Calculated properties

formula; symmetry; system; theory; calculated band gap Eg [eV]; experimental value
2H-WSSe; P63mc, #186; -; HSE06@PBE; 1.37; WSSe (P3m1): optical gap = 1.84 eV (film, 1 layer, photoluminescence band centre)
(11-20)-oriented rhombohedral ordered AlP0.5Sb0.5 surface; R3m, #160; 14.4 Å thick layer; HSE06; 0.86; -